{"compound": "NaCr₃O₈", "space_group": "C2/m", "method": "r²SCAN", "formation energy [eV/atom]": -2.02}
{"compound": "Lu2HfO5", "space_group": "C2/c", "method": "r²SCAN", "shear modulus [GPa]": 70, "Young's modulus [GPa]": 184}
{"compound": "RaBa3Ta2O9", "space_group": "P321", "method": "r²SCAN", "density [g/cm³]": 7.48, "cohesive energy [eV/atom]": 6.46}
{"compound": "wurtzite magnesium sulphide", "method": "GGA-PBE", "magnetic moment [μB/atom]": 0.00}
{"compound": "RaIr₄B₄", "space_group": "P4₂/n", "method": "r²SCAN", "density [g/cm³]": 13.95, "energy above competing phases [meV/atom]": 62, "cohesive energy [eV/atom]": 6.42, "states at Fermi level [per eV per atom]": 0.45}
{"compound": "MgVO2(OH)2", "space_group": "P21212", "method": "r2SCAN+D3", "largest atomic moment [μB]": 0.84, "magnetisation [T]": 0.18, "lead of parallel spins over the best other order [meV per magnetic atom]": 0.0}
{"compound": "CrTi₂O₅", "space_group": "Cc", "method": "r2SCAN+U", "largest atomic moment [μB]": 2.43, "magnetisation [T]": 0.00, "lead of parallel spins over the best other order [meV per magnetic atom]": -10.6}
{"compound": "PbHf₂O₅", "space_group": "C2/m", "method": "HSE06", "theoretical least direct gap [eV]": 3.80}
{"compound": "Fr₂NiCl₄", "space_group": "Cmcm", "method": "r2SCAN+U", "density [g/cm³]": 4.62}
{"compound": "La₂NiAlO₆", "space_group": "C2/m", "method": "r2SCAN+U", "largest atomic moment [μB]": 1.03, "magnetisation [T]": 0.10, "lead of parallel spins over the best other order [meV per magnetic atom]": 2}
{"compound": "LaAuZnGe", "space_group": "Cmcm", "system": "nonmagnetic calculation", "method": "r²SCAN", "shear modulus [GPa]": 30, "Young's modulus [GPa]": 81}
{"compound": "CoF4", "space_group": "I4/mmm", "method": "r2SCAN+U", "remark": "the magnetic order is undecided", "largest atomic moment [μB]": 2.37, "magnetisation [T]": 0.00, "size of the spin polarisation at Fermi level [%]": 0.0, "lead of parallel spins over the best other order [meV per magnetic atom]": -1}
{"compound": "Ca2AlCl7", "space_group": "C2", "method": "r²SCAN", "electronic permittivity by r2SCAN": 2.59}
{"compound": "Si₃B₄O₁₂", "space_group": "Cm", "method": "r²SCAN", "magnetic moment [μB/atom]": 0.00}
{"compound": "cementite-type triiron boride", "system": "double counting: fixed, kelvin: 600", "method": "PBEsol+DMFT at 600 K with a fixed double counting, paramagnetic", "paramagnet's gap by DMFT [eV]": 0.0, "mass enhancement by DMFT": 2.9, "electronic heat capacity coefficient γ by DMFT, per formula unit [mJ/(mol K²)]": 65.9, "paramagnet's largest lasting local moment along one axis by DMFT [μB]": 1.6, "largest instantaneous local moment along one axis by DMFT [μB]": 2.26}
{"compound": "ThPt₂Sn₂", "space_group": "P4/nmm", "method": "r²SCAN", "density [g/cm³]": 12.82, "energy above competing phases [meV/atom]": 87, "cohesive energy [eV/atom]": 5.63, "states at Fermi level [per eV per atom]": 0.35}
{"compound": "Mg7Al2O10", "space_group": "P2/m", "method": "r2SCANh", "volume [Å³/atom]": 9.2}
{"compound": "GdLuS₃", "space_group": "Cmcm", "method": "r2SCAN+rVV10", "bulk modulus [GPa]": 86}
{"compound": "CoRe₂O₈", "space_group": "Cm", "lab value": "CoRe2O8 (P-3m1): saturation moment per atom 0.1818 μB (powder, 2 K, VSM M-H curve to 9 T)", "method": "r2SCAN+U", "largest atomic moment [μB]": 2.55, "magnetisation [T]": 0.00, "lead of parallel spins over the best other order [meV per magnetic atom]": -1}
{"compound": "CaCo₂Ni₂B₄", "space_group": "P4₂mc", "system": "nonmagnetic calculation", "method": "r²SCAN", "bulk modulus [GPa]": 216}
{"compound": "PbPdF₄", "space_group": "I4/mcm", "method": "optB86b-vdW", "volume [Å³/atom]": 15.8}
{"compound": "Ga3MoO6", "space_group": "R-3", "method": "r²SCAN", "magnetic moment [μB/atom]": 0.00}
{"compound": "Mn2BeB2", "space_group": "I41/amd", "method": "r²SCAN", "largest atomic moment [μB]": 2.03, "magnetisation [T]": 0.00, "size of the spin polarisation at Fermi level [%]": 0.0, "lead of parallel spins over the best other order [meV per magnetic atom]": -74}
{"compound": "NaV2O5", "space_group": "Pmmn", "lab value": "NaV2O5 (α', Pmn21): density 3.47 g/cm³ (X-ray density from lattice constants)", "method": "r²SCAN", "density [g/cm³]": 3.51, "energy above competing phases [meV/atom]": -17, "cohesive energy [eV/atom]": 5.65}
{"compound": "CsTlAg₂Se₂", "space_group": "P3̄m1", "method": "r2SCAN+rVV10", "density [g/cm³]": 6.93, "energy above competing phases [meV/atom]": 19, "cohesive energy [eV/atom]": 3.04}
{"compound": "LiBaBr₃", "space_group": "P2₁/m", "method": "r²SCAN", "volume [Å³/atom]": 30.6}
{"compound": "Ca2In", "space_group": "Pnma", "method": "r²SCAN", "formation energy [eV/atom]": -0.47}
{"compound": "YMgB₄", "space_group": "Cmmm", "method": "r²SCAN", "theoretical band gap [eV]": 0.00}
{"compound": "CaPdF₆", "space_group": "R3̄", "method": "HSE06", "theoretical band gap [eV]": 4.63}
{"compound": "CaPb₂F₆", "space_group": "P3̄", "method": "r²SCAN", "volume [Å³/atom]": 14.9}
{"compound": "Li₂ZnV₃O₈", "space_group": "R3", "method": "r2SCAN+U", "remark": "the magnetic order is undecided", "magnetic moment [μB/atom]": 0.21}
{"compound": "vanadium antimonate (VSbO₄)", "space_group": "I4₁md", "lab value": "VSbO4 (P42/mnm): density 5980 kg/m³", "method": "r2SCAN+rVV10", "density [g/cm³]": 6.00, "cohesive energy [eV/atom]": 5.33}